{"compound": "BaSrRuTiO6", "space_group": "P42/mmc", "method": "PBE", "remark": "doubtful", "N(E) within ~0.4 eV of EF [states/eV per atom]": 0.389, "maximum local spin moment [μB]": 0.108}
{"compound": "NaMo6Se8", "space_group": "R-3", "system": "at 8 GPa", "method": "r²SCAN+rVV10", "N(E) within ~0.4 eV of EF [states/eV per atom]": 0.488}
{"compound": "Ti3MoS7Se", "space_group": "P3m1", "system": "+3.6% uniaxial strain along [11-20]", "method": "LDA (VWN)", "remark": "doubtful", "N(E) within ~0.4 eV of EF [states/eV per atom]": 0.366}
{"compound": "Co2Ni3CuAl6", "space_group": "Cm", "system": "-1.5% uniaxial strain along [001]", "method": "PBE", "N(E) within ~0.4 eV of EF [states/eV per atom]": 0.506, "strain energy [meV/atom]": 1.837, "uniaxial stress σ (positive in tension) [GPa]": -3.299}
{"compound": "PtNi3Si4", "space_group": "Pm", "system": "-0.8% biaxial strain in the (001) plane", "method": "TPSS", "N(E) within ~0.4 eV of EF [states/eV per atom]": 0.277}
{"compound": "CoPt4Pd3Si8", "space_group": "Pm", "system": "+3.6% uniaxial strain along [100], other dimensions held", "method": "PBEsol", "N(E) within ~0.4 eV of EF [states/eV per atom]": 0.263, "strain energy [meV/atom]": 15.30, "uniaxial stress σ (positive in tension) [GPa]": 9.171}
{"compound": "MgMn6Sn6", "space_group": "P6/mmm", "system": "spins alternating (10-11) planes", "method": "r2SCAN", "N(E) within ~0.4 eV of EF [states/eV per atom]": 0.591, "maximum local spin moment [μB]": 3.781, "energy relative to the FM-initialized state [meV per Mn atom]": -7.38, "experiment": "MgMn6Sn6 (P6/mmm): ordered moment 2.29 μB (single crystal, for Mn, 5 K, single-crystal neutron diffraction)"}
{"compound": "Nb5P6", "space_group": "P63/mcm", "system": "+1.5% biaxial strain in the (0001) plane, other dimensions held", "method": "PBE", "N(E) within ~0.4 eV of EF [states/eV per atom]": 0.471}
{"compound": "CuAl2-type CrSb2", "system": "spins alternating (100) planes", "method": "MS2", "N(E) within ~0.4 eV of EF [states/eV per atom]": 0.700, "maximum local spin moment [μB]": 2.360, "experiment": "CrSb2 (marcasite, Pnnm): ordered moment 1.94 μB (for Cr, neutron diffraction)"}
{"compound": "B2NP", "space_group": "P3m1", "system": "at 3 GPa", "method": "GFN1-xTB (tight binding)", "N(E) within ~0.4 eV of EF [states/eV per atom]": 0.198}
{"compound": "Ba2La2MnO6", "space_group": "I4/mmm", "method": "vdW-DF-C09", "remark": "doubtful", "N(E) within ~0.4 eV of EF [states/eV per atom]": 0.196, "spin polarization P close to the Fermi level [%]": -36.21}
{"compound": "VNb2TaO8", "space_group": "P2/m", "system": "-0.5% biaxial strain in the (100) plane", "method": "PBEsol", "N(E) within ~0.4 eV of EF [states/eV per atom]": 0.452, "spin polarization P close to the Fermi level [%]": 32.78, "maximum local spin moment [μB]": 1.717, "strain energy [meV/atom]": 0.364, "mean in-plane stress σ∥ (positive = tensile) [GPa]": -1.093}
{"compound": "pyrite-type PdSe2", "system": "-2% uniaxial strain along [111]", "method": "PBEsol", "N(E) within ~0.4 eV of EF [states/eV per atom]": 0.556, "strain energy [meV/atom]": 1.796, "uniaxial stress σ (positive in tension) [GPa]": -1.493}
{"compound": "W2NbCrN4", "space_group": "P3m1", "system": "+2% biaxial strain in the (0001) plane", "method": "PBEsol", "N(E) within ~0.4 eV of EF [states/eV per atom]": 0.506, "strain energy [meV/atom]": 17.38, "mean in-plane stress σ∥ (positive = tensile) [GPa]": 13.80}
{"compound": "Fe13Ni3", "space_group": "P4/mmm", "method": "AM05", "N(E) within ~0.4 eV of EF [states/eV per atom]": 1.059, "spin polarization P close to the Fermi level [%]": -26.93, "maximum local spin moment [μB]": 2.490}
{"compound": "Cd3S2Se", "space_group": "P2/m", "method": "PBEsol", "N(E) within ~0.4 eV of EF [states/eV per atom]": 0.111}
{"compound": "Hf3Nb3Al2C4", "space_group": "P-3m1", "method": "revPBE", "N(E) within ~0.4 eV of EF [states/eV per atom]": 0.315}
{"compound": "C14 ScFe2", "space_group": "P63/mmc", "system": "-3% biaxial strain in the (10-10) plane, other dimensions held", "method": "LDA", "N(E) within ~0.4 eV of EF [states/eV per atom]": 0.922, "spin polarization P close to the Fermi level [%]": 1.93, "maximum local spin moment [μB]": 1.430}
{"compound": "SrY", "space_group": "Cmmm", "method": "PBE", "remark": "doubtful", "N(E) within ~0.4 eV of EF [states/eV per atom]": 1.653}
{"compound": "TaNb2TiCo8", "space_group": "P3m1", "method": "r2SCAN", "remark": "doubtful", "N(E) within ~0.4 eV of EF [states/eV per atom]": 1.274, "spin polarization P close to the Fermi level [%]": -17.98, "maximum local spin moment [μB]": 1.657}
{"compound": "Mo3VS8", "space_group": "Pmm2", "system": "+0.5% biaxial strain in the (010) plane", "method": "LDA", "N(E) within ~0.4 eV of EF [states/eV per atom]": 0.239}
{"compound": "Pt4GeSi3", "space_group": "Cmc21", "system": "-0.5% biaxial strain in the (001) plane", "method": "TPSS", "N(E) within ~0.4 eV of EF [states/eV per atom]": 0.254}
{"compound": "Sn3As4", "space_group": "P63/m", "method": "PBEsol", "N(E) within ~0.4 eV of EF [states/eV per atom]": 0.302}
{"compound": "Ru3IrO8", "space_group": "C2/m", "system": "+0.75% biaxial strain in the (001) plane", "method": "PBEsol", "N(E) within ~0.4 eV of EF [states/eV per atom]": 0.542, "strain energy [meV/atom]": 1.150, "mean in-plane stress σ∥ (positive = tensile) [GPa]": 2.422}
{"compound": "Ta2Al3C4", "space_group": "P63/mmc", "method": "PBEsol", "N(E) within ~0.4 eV of EF [states/eV per atom]": 0.141}
{"compound": "InSb", "space_group": "Immm", "method": "PBEsol", "N(E) within ~0.4 eV of EF [states/eV per atom]": 0.397, "E − EWZ [meV/atom]": 42.97}
{"compound": "LaPdFeGe2", "space_group": "F222", "system": "-2.4% biaxial strain in the (001) plane, other dimensions held", "method": "PBE", "N(E) within ~0.4 eV of EF [states/eV per atom]": 0.759, "maximum local spin moment [μB]": 1.958}
{"compound": "LiCo2", "space_group": "P63/mmc", "system": "spins ferromagnetic", "method": "PBEsol", "N(E) within ~0.4 eV of EF [states/eV per atom]": 1.008, "spin polarization P close to the Fermi level [%]": -56.47, "maximum local spin moment [μB]": 1.574}
{"compound": "Pd2Ni6Ge7Si", "space_group": "Pm", "system": "+1% biaxial strain in the (001) plane, other dimensions held", "method": "AM05", "N(E) within ~0.4 eV of EF [states/eV per atom]": 0.319}
{"compound": "IrNi7Ge2Si6", "space_group": "Pm", "method": "r2SCAN", "N(E) within ~0.4 eV of EF [states/eV per atom]": 0.271}
{"compound": "CaSi6", "space_group": "Cmcm", "system": "on the lattice of BaSi6", "method": "LDA", "N(E) within ~0.4 eV of EF [states/eV per atom]": 0.316}
{"compound": "Co5Pd3Pb2Ge2", "space_group": "Pmm2", "system": "at 4.5 GPa", "method": "PBE", "N(E) within ~0.4 eV of EF [states/eV per atom]": 0.965, "spin polarization P close to the Fermi level [%]": -26.11, "maximum local spin moment [μB]": 1.176}